Simulation summary

HSE06 run on Ag2S3 (Fdd2) finished: calculated bandgap energy = 2.23 eV
G0W0 with spin-orbit coupling run on InNaSe2 (R-3m) finished: calculated bandgap energy = 2.20 eV
r²SCAN run on Ca3O7Ti2 (I4/mmm) finished: calculated bandgap energy = 2.30 eV [lab value: Ca3O7Ti2 (Cmc21): band gap 3.94 eV (single crystal, 300 K, optical absorption)]
r²SCAN run on Cu2HgNd2 (Cmmm) (remark: 4f levels left out) finished: calculated bandgap energy = 0.00 eV
HSE06 run on Ag2Mo3Te3O16 (C2) finished: calculated bandgap energy = 3.30 eV [lab value: band gap 2.85 eV]
DD-r²SCANH with spin-orbit coupling run on ordered SrSe0.25S0.75 (C2/m) finished: calculated bandgap energy = 4.05 eV
r²SCAN run on triclinic bismuth orthoniobate finished: calculated bandgap energy = 3.05 eV [lab value: band gap 3.36 eV (powder, diffuse reflectance)]
HSE06 run on Hg2MgSSe2 (Cmc2_1) finished: calculated bandgap energy = 1.25 eV
HSEsol run on CuNbO3 (C2/m) finished: calculated bandgap energy = 2.35 eV [lab value: band gap 2.0 eV (monoclinic)]
HSE06 run on Sr4TiN4 (P-1) finished: calculated bandgap energy = 1.97 eV
HSE06 run on Ag2SiS3 (Cc) finished: calculated bandgap energy = 2.50 eV
DD-RSH-CAM with spin-orbit coupling run on SrZrTeO6 (P312) finished: calculated bandgap energy = 6.48 eV
HSE06 run on ordered Mg0.5Cd0.25Zn0.25O (I-42m) finished: calculated bandgap energy = 2.99 eV
r²SCAN run on AlAu2Pd8 (C2/m) finished: calculated bandgap energy = 0.00 eV
r²SCAN+rVV10 run on Se3Sn2Tl (Immm) finished: calculated bandgap energy = 0.00 eV
r²SCAN run on AgC3N4H2 (Pna2_1) finished: calculated bandgap energy = 2.05 eV